We ran HSE06 hybrid DFT on SrCaZn [P4/nmm] (remark: without LO-TO splitting) and found that its top optical phonon is 207 cm-1. When RuCu3Ni2 [P3m1] is calculated with DFT (PBEsol) (remark: without LO-TO splitting), the top optical phonon is 280 cm-1. When Ni3Sn [P63/mmc] is calculated with r2SCAN meta-GGA (remark: without LO-TO splitting), the top optical phonon is 270 cm-1. When InGa2TeSe2 [P3m1] (under biaxial strain of +1.2% in the (0001) plane) is calculated with rVV10 (remark: without LO-TO splitting), the top optical phonon is 264 cm-1. When K4IBrCl2F4 [Amm2] (under biaxial strain of -3% in the (001) plane) is calculated with r2SCAN meta-GGA (remark: without LO-TO splitting), the top optical phonon is 367 cm-1. We ran DFT (PBEsol) on Pt3ZnGa2 [P4/mmm] (remark: without LO-TO splitting) and found that its top optical phonon is 197 cm-1. When perovskite gadolinium scandate (uniaxially strained by +3% along [100], zero transverse strain) is calculated with DFT (PBEsol) (remark: without LO-TO splitting), the top optical phonon is 622 cm-1. Measurements on unstrained GdScO3 (Pnma) find a highest zone-centre phonon of 669 cm⁻¹ (single crystal, polarized Raman scattering at room temperature). We ran PET-OMAD-S (machine-learned potential) on LuScN2 [Cmmm] (remark: without LO-TO splitting) and found that its top optical phonon is 531 cm-1. We ran DFT (PBEsol) on Sc2GaP [Cmcm] (under biaxial strain of +1% in the (001) plane) (remark: without LO-TO splitting) and found that its top optical phonon is 363 cm-1. When ScIrCoGa [F-43m] is calculated with MACE-MPA-0 (machine-learned potential) (remark: without LO-TO splitting), the top optical phonon is 254 cm-1. When Rb2TlInBr4 [P2/m] is calculated with r2SCAN meta-GGA (remark: without LO-TO splitting), the top optical phonon is 92 cm-1. When VWPd2 [Cmmm] is calculated with DFT (PBEsol) (remark: without LO-TO splitting), the top optical phonon is 256 cm-1. When SrY2F8 [C2/m] is calculated with r2SCAN meta-GGA (remark: without LO-TO splitting), the top optical phonon is 458 cm-1. We ran SevenNet-l3i5 (machine-learned potential) on Ba2CrTeO6 [Fm-3m] (remark: without LO-TO splitting) and found that its top optical phonon is 531 cm-1. When Cs2PbBrI3 [Immm] is calculated with SevenNet-l3i5+D3(BJ) (machine-learned potential) (remark: without LO-TO splitting), the top optical phonon is 101 cm-1. When Y3Al2InN6 [C2/m] is calculated with r²SCAN+D3(BJ)-ATM (remark: without LO-TO splitting), the top optical phonon is 693 cm-1. When Pt2CuIn [P4/mmm] is calculated with PET-OMat-S (machine-learned potential) (remark: without LO-TO splitting), the top optical phonon is 186 cm-1. When In2Ga2N3As [Pmm2] (+3.6% biaxial strain parallel to (010), zero out-of-plane strain) is calculated with DFT (PBEsol) (remark: without LO-TO splitting), the top optical phonon is 501 cm-1. When CaYIr4 [F-43m] is calculated with PET-OMat-S (machine-learned potential) (remark: without LO-TO splitting), the top optical phonon is 221 cm-1. We ran SevenNet-0 (machine-learned potential) on Pb3Sn2S2Se3 [R3m] (-1.5% biaxial strain in the (11-20) plane, other dimensions held) (remark: without LO-TO splitting) and found that its top optical phonon is 202 cm-1. When Ba4P2ClBr [P2/m] is calculated with r²SCAN+D3(BJ)-ATM (remark: without LO-TO splitting), the top optical phonon is 238 cm-1. We ran rVV10 on HfZrSnS6 [R3] (external pressure of 1 GPa) (remark: without LO-TO splitting) and found that its top optical phonon is 321 cm-1. We ran SevenNet-l3i5 (machine-learned potential) on La2BiO2 [I4/mmm] (under biaxial strain of +0.8% in the (001) plane) (remark: without LO-TO splitting) and found that its top optical phonon is 402 cm-1. We ran HSE06 hybrid DFT on 27R-silicon carbide [R3m] (remark: without LO-TO splitting) and found that its top optical phonon is 979 cm-1. As measured, SiC (3C (zinc blende), F-43m) has a highest zone-centre phonon of 797.5 cm⁻¹ (292 K, FTIR reflectance). When Pb3ZnS2Se2 [R3m] is calculated with HSE06 hybrid DFT (remark: without LO-TO splitting), the top optical phonon is 243 cm-1. When 2H-SnS2 [P-3m1] (-3% uniaxial strain along [1-100]) is calculated with rev-vdW-DF2 (remark: without LO-TO splitting), the top optical phonon is 336 cm-1. Experiment gives unstrained SnS2 (P-3m1) a highest zone-centre phonon of 339 cm⁻¹ (single crystal, room-temperature far-infrared reflectivity). We ran MEAM (force field) on V5Ni [Cmmm] (external pressure of 4.5 GPa) (remark: without LO-TO splitting) and found that its top optical phonon is 343 cm-1. When MnRuBi4 [P2/m] is calculated with MACE-MPA-0 (machine-learned potential) (remark: not the ground state; without LO-TO splitting), the top optical phonon is 182 cm-1. When Ta2Ti5 [I4/mmm] is calculated with r2SCAN meta-GGA (remark: without LO-TO splitting), the top optical phonon is 236 cm-1. When In3GaSe2S2 [R3m] (under uniaxial strain of +3% in the [11-20] direction) is calculated with r²SCAN+D3(BJ) (remark: without LO-TO splitting), the top optical phonon is 286 cm-1. We ran r2SCAN meta-GGA on Y2NBi [P4/nmm] (+2% biaxial strain in the (110) plane, other dimensions held) (remark: without LO-TO splitting) and found that its top optical phonon is 491 cm-1. We ran r2SCAN meta-GGA on Pb4SSe2Te [P2/m] (under biaxial strain of +0.8% in the (001) plane) (remark: without LO-TO splitting) and found that its top optical phonon is 162 cm-1.